First-principles data

Within HSE, In2N3Sc [P3m1, #156] (+2% biaxial strain in (0001), no Poisson relaxation) is found to have a theoretical VBM–CBM gap of 1.47 eV.
ordered Hf0.5Zr0.5RuBi [P-4m2, #115] was studied in HSE, where its theoretical VBM–CBM gap equals 0.00 eV.
AgBa2Cd2CuS5 [Cm, #8] was studied in GW (G₀W₀@r2SCAN), where its theoretical VBM–CBM gap equals 1.89 eV.
CNTi2 [Pnnm, #58] was studied in LDA, where its theoretical VBM–CBM gap equals 0.00 eV.
Within HSE, ordered WS0.5TeSe0.5 [Cm, #8] is found to have a theoretical VBM–CBM gap of 0.90 eV.
Cu2InSn4 [R-3m, #166] (+2% biaxial strain in (11-20), no Poisson relaxation) was studied in HSE12, where its theoretical VBM–CBM gap equals 0.00 eV.
Within v2-sregTM, AgNO4Zn [I-4, #82] is found to have a theoretical VBM–CBM gap of 1.56 eV.
Within DD-RSH-CAM, Cd5MgS6 [Cm, #8] (ε_biax = -3.6% in the (010) plane) is found to have a theoretical VBM–CBM gap of 2.96 eV.
Ag2GeHgTe4 [I-4, #82] was studied in HSE, where its theoretical VBM–CBM gap equals 0.57 eV.
TaSe2 [R-3m] (+1.12% shear strain between [1-100] and [11-20]) was studied in HSE06+D3(BJ), where its theoretical VBM–CBM gap equals 0.00 eV. In the lab, unstrained TaSe2 (P63/mmc) shows a band gap of 0 eV (a metal, no gap).
Li3Ag2AuF6 [C2/m] was studied in WC, where its theoretical VBM–CBM gap equals 1.71 eV.
ordered AlP0.5Sb0.5 [P-4m2, #115] (ε_biax = +2% in the (110) plane) was studied in WC, where its theoretical VBM–CBM gap equals 0.46 eV.